Simulation summary

Calculations on cubic LaBaAlTiO6 (F-43m) with B3LYP yield a calculated electronic band gap of 4.7 eV.
Calculations on InAlN2 (Cm) with r2SCAN+D4 yield a calculated electronic band gap of 1.8 eV. Experiment gives Al0.5In0.5N (alloy, wurtzite, P63mc) an optical gap of 2.56 eV (film, sputtered on sapphire, degenerate n-type 10^20-10^21 cm-3, Burstein-Moss shifted).
Calculations on tetragonal ZrMoN2 (P4/mmm) (fixed ZrHfN2 cell) with r²SCAN yield a calculated electronic band gap of 0.0 eV.
Calculations on monoclinic ZrSn2S6 (C2/m) ((001) biaxial strain, ε = -0.75%) with HSE06@PBE yield a calculated electronic band gap of 1.7 eV.
Calculations on tetragonal La2MnAl8 (P4/mmm) with PBE yield a calculated electronic band gap of 0.0 eV.
With rev-vdW-DF2, we obtain for trigonal GeSi3C3Sn (P3m1) (pressure: 6 GPa) a calculated electronic band gap of 0.0 eV.
With r²SCAN, we obtain for tetragonal CoRuGeSi (P4mm) (-3% (110) biaxial strain, out-of-plane dimension fixed) a calculated electronic band gap of 0.0 eV.
Calculations on L10 FePd (pressure: 10 GPa) with PBEsol yield a calculated electronic band gap of 0.0 eV.
Calculations on monoclinic Cu6SeS5 (Cm) with LDA yield a calculated electronic band gap of 0.0 eV.
With LDA, we obtain for monoclinic Pd2Se3S (Pc) (pressure: 2 GPa) a calculated electronic band gap of 0.0 eV.
With GW (G0W0 from PBEsol), we obtain for InP a calculated electronic band gap of 1.2 eV. Experiment gives InP (F-43m) a band gap of 1.35 eV (300 K).
Calculations on hexagonal Mn6IrNi (P-6m2) (fixed Mn6IrPt cell) with PBE yield a calculated electronic band gap of 0.0 eV.
With HSE06@PBE, we obtain for tetragonal BaZrO2Cl2 (P4mm) (pressure: 8 GPa) a calculated electronic band gap of 4.0 eV.
With HSE06@PBE, we obtain for tetragonal MgO (P4_2/mnm) a calculated electronic band gap of 5.1 eV. In the lab, MgO (Fm-3m) shows a band gap of 7.77 eV.
With LDA, we obtain for tetragonal TaMo (I4_1/amd) a calculated electronic band gap of 0.0 eV.
Calculations on tetragonal PbTiO3 (+0.8% strain applied along the [001] axis) with GW (G0W0 from PBE) (remark: doubtful: the step to a band edge, which was taken from another method's bands, may not hold here) yield a calculated electronic band gap of 3.8 eV.
Calculations on tetragonal Sc4InN5 (I4/m) with HSE03 yield a calculated electronic band gap of 1.8 eV.
Calculations on monoclinic Cd5HgS3Se3 (Cm) ((001) biaxial strain, ε = +1%) with HSE06@PBE yield a calculated electronic band gap of 1.4 eV.
With PBEsol, we obtain for shcherbinaite (V2O5) ((100) biaxial strain, ε = -0.5%) a calculated electronic band gap of 1.7 eV. Measurements on unstrained V2O5 (orthorhombic alpha-V2O5, Pmmn) find an optical gap of 2.47 eV (powder, UV-Vis absorption).
Calculations on AlB3N4 (Pmm2) with HSE06@PBE yield a calculated electronic band gap of 4.1 eV.
With HSE06@PBE, we obtain for rhombohedral MgGeN2 (R-3m) ((0001) biaxial strain, ε = +2%) a calculated electronic band gap of 3.3 eV. Experimentally, MgGeN2 (Pna21) has a band gap of 4.28 eV (film, optical transmittance).
Calculations on rutile ZnF2 (P42/mnm) (at 2.5 GPa) with PBE+D3 yield a calculated electronic band gap of 3.6 eV. As measured, ZnF2 (P42/mnm) at ambient pressure has a band gap of 7.0 eV.
With PBEsol+D3(BJ), we obtain for orthorhombic InGa3P3Sb (Pmm2) (+2.4% strain applied along the [100] axis) a calculated electronic band gap of 0.0 eV.
With WC, we obtain for tetragonal SrLaGaO4 (I4mm) ((110) biaxial strain, ε = -0.75%) a calculated electronic band gap of 3.3 eV.